Computed values

Q: What does DFT (PBE) give for LiNiPO4 (Pnma) (remark: without LO-TO splitting)?
A: The highest zone-center phonon frequency is 1070 cm⁻¹.

Q: What does r2SCAN+D3 give for rubidium hexafluorozirconate (P-3m1) (remark: without LO-TO splitting)?
A: The highest zone-center phonon frequency is 581 cm⁻¹.

Task: estimate the r2SCAN-L result for WTe2 (Pmn21) (remark: without LO-TO splitting).
Answer: highest zone-center phonon frequency 234 cm⁻¹

Task: estimate the optB88-vdW result for zinc-blende GaAs (F-43m) (remark: without LO-TO splitting).
Answer: highest zone-center phonon frequency 252 cm⁻¹
Experimentally, it has a highest zone-centre phonon of 269.1 cm⁻¹ (polycrystal, 295 K, micro-Raman).

Q: What does HSE06+D3 give for 1T-VSe2 (P-3m1) (remark: without LO-TO splitting)?
A: The highest zone-center phonon frequency is 326 cm⁻¹.

Task: estimate the DFT-LDA result for ErPO4 (I41/amd) (remark: without LO-TO splitting).
Answer: highest zone-center phonon frequency 1072 cm⁻¹
In the lab, it shows a highest zone-centre phonon of 1058 cm⁻¹ (295 K, micro-Raman).

Task: estimate the SCAN result for rock-salt CaS (Fm-3m) (remark: without LO-TO splitting).
Answer: highest zone-center phonon frequency 230 cm⁻¹
In experiments on it, the highest zone-centre phonon is 229 cm⁻¹ (single crystal, infrared reflection).

Q: What does LAK give for neodymium vanadate (I4$_1$/amd) (remark: without LO-TO splitting)?
A: The highest zone-center phonon frequency is 897 cm⁻¹.
Experiment gives it a highest zone-centre phonon of 871 cm⁻¹ (zircon, single crystal, 298 K, A1g, highest Raman-active mode).